First-principles data

Compound	Space group	Method	Remark	Result	experiment
Gd3UO4Cl4	Pmm2, No. 25	r2SCAN+U	-	Gd–O nearest-neighbor distance 2.27 angstrom; U–O nearest-neighbor distance 2.37 angstrom; U–Cl nearest-neighbor distance 3.08 angstrom; Gd–Cl nearest-neighbor distance 3.11 angstrom	-
ZrCuIn	Cmcm, No. 63	DFT-r2SCAN	-	plasma energy ħω_p 3.34 eV; RMS Fermi velocity 4.05 ×10⁵ m/s; bulk resistivity × electron mean free path 20.2 ×10⁻¹⁶ Ω m²; minimum plasma frequency 2.90 eV; highest plasma frequency ωp in any direction 3.55 eV; ρ × λ (best axis) 16.9 ×10⁻¹⁶ Ω m²	-
BaCr2(P2O7)2	P-1, No. 2	r2SCAN+U	-	single-crystal elastic constant C44 45.8 GPa; single-crystal elastic constant C55 39.0 GPa; single-crystal elastic constant C66 53.9 GPa; single-crystal elastic constant C14 -1.2 GPa; single-crystal elastic constant C15 6.8 GPa; single-crystal elastic constant C16 5.8 GPa	-
AmVO4	Fddd, No. 70	DFT-r2SCAN	-	mean atomic volume 14.2 Å³ per atom	-
CsNaCdS2	I-4m2, No. 119	r2SCAN+rVV10 shifted to the HSE06 gap	-	refractive index n (λ → ∞) 2.09; high-frequency dielectric constant 4.36; real part of the complex refractive index at 589 nm 2.20; birefringence Δn at long wavelengths 0.040; birefringence at 589 nm 0.042; reciprocal dispersive power 11	-
LiSr2Ge3	Fmmm, No. 69	DFT-r2SCAN	-	mean atoms-in-molecules (AIM) basin volume for Li 3.9 Å³; mean atoms-in-molecules (AIM) basin volume for Sr 21.0 Å³; mean atoms-in-molecules (AIM) basin volume for Ge 34.6 Å³	-
Ni2PtSi2	P4/mbm, No. 127	DFT-r2SCAN	-	average Ni Bader charge -0.23 e; average Pt Bader charge -0.83 e; average Si Bader charge 0.65 e	-
InSbO4	I41md, No. 109	DFT-r2SCAN	-	density of states effective mass for electrons 0.23 m_e; effective density of states for electrons at T = 300 K 2.8e+18 cm^-3; energy offset of the second conduction band from the first 4.16 eV; mh 1.8 m_e; hole DOS mass mdh 1.8 m_e; valence band effective density of states Nv at 300 K 5.8e+19 cm^-3	-
ordered LiInSe1.5S0.5	C2, No. 5	r2SCAN+SOC	-	split-off energy Δso 0.32 eV; valence-band spin splitting 0.00 meV; coefficient α of the SOC-induced valence-band spin splitting 0.11 eV Å; SOC-induced conduction-band spin splitting 0.00 meV; linear spin-splitting coefficient of the conduction band 0.11 eV Å	-
Li3Ga(BO3)2	P-1, No. 2	r2SCAN shifted to the HSE06 gap	-	refractive index n (λ → ∞) 1.61; high-frequency dielectric constant 2.60; real part of the complex refractive index at 589 nm 1.62; birefringence Δn at long wavelengths 0.076; birefringence at 589 nm 0.079; reciprocal dispersive power 68	-
CsAu	Cmcm, No. 63	DFT-r2SCAN	-	principal component of the electric field gradient at the cesium site -4.10 ×10²¹ V/m²; asymmetry parameter η of the Cs EFG tensor 0.38; abs(CQ) for Cs 0.340 MHz; Cs NQR frequency ν_NQR (highest line) 0.072 MHz	-
ScI2	P63mc	DFT-HSE06	-	theoretical electronic band gap 0.62 eV	-
NbOsSb	F-43m, No. 216	r2SCAN+SOC	-	valence-band spin splitting 0.00 meV; coefficient α of the SOC-induced valence-band spin splitting 0.16 eV Å; SOC-induced conduction-band spin splitting 0.00 meV	-
La2CoN	Immm, No. 71	r2SCAN+rVV10	-	single-crystal elastic constant C11 223 GPa; single-crystal elastic constant C12 28.0 GPa; single-crystal elastic constant C13 20.0 GPa; single-crystal elastic constant C22 103 GPa; single-crystal elastic constant C23 31.9 GPa; single-crystal elastic constant C33 61.2 GPa	-
CsReF6	R-3	DFT-r2SCAN	-	mean atomic volume 17.9 Å³ per atom	volume 18.11 Å³/atom (diffraction)
Hf2RhAu	P4/mmm	DFT-r2SCAN	-	absorption cross section per particle volume (C_abs/V) for a small sphere immersed in water, 400 to 700 nm 27 μm²/μm³; absorption cross section per particle volume (C_abs/V) for a small sphere immersed in water, 700 to 1350 nm 4.1 μm²/μm³	-
PrTbO2Br2	P4mm, No. 99	r2SCAN+rVV10	-	VB1–VB2 splitting 0.00 eV	-
NiC8H12S4	P-1, No. 2	r2SCAN+rVV10	-	C–H nearest-neighbor distance 1.09 angstrom; shortest C–C distance 1.39 angstrom; C–S nearest-neighbor distance 1.70 angstrom; Ni–S nearest-neighbor distance 2.11 angstrom	-
AlWReO8	P3m1, No. 156	r2SCAN+rVV10	-	Re–O nearest-neighbor distance 1.70 angstrom; W–O nearest-neighbor distance 1.74 angstrom; Al–O nearest-neighbor distance 1.81 angstrom	-
MnAsO4·H2O	C2/c, No. 15	r2SCAN+U	-	electron effective mass me* at 12° from a 3.4 m_e; electron effective mass along the b axis 8.2 m_e; effective mass of electrons at an angle of 12° to the normal of the ab plane 16 m_e	-
Ta4Mo3Mn	P4/mmm, No. 123	DFT-r2SCAN	-	5d-projected electron count per Ta site in the occupied bands 3.9; occupied Ta 5d band center relative to the Fermi level -2.24 eV; 4d-projected electron count per Mo site in the occupied bands 5.3; occupied Mo 4d band center relative to the Fermi level -2.09 eV; 3d-projected electron count per Mn site in the occupied bands 5.9; occupied Mn 3d band center relative to the Fermi level -1.62 eV	-
TiPt6Sb	P4/mmm, No. 123	DFT-r2SCAN	-	density of states at the Fermi energy 0.65 per eV per atom	-
Nb2WRh	P4/mmm, No. 123	DFT-r2SCAN	metallic, and in good metals electrons carry most of the heat	B/G 3.19; longitudinal sound velocity 5.29 km s⁻¹; shear-wave speed cs 2.49 km s⁻¹; mean sound speed 2.80 km s⁻¹; T_Debye 328 K; κL,min 0.88 W/m·K	-
Al2TiCl8	C2/c, No. 15	DFT-HSE06	-	largest sphere-integrated Ti moment magnitude 1.57 Bohr magnetons	-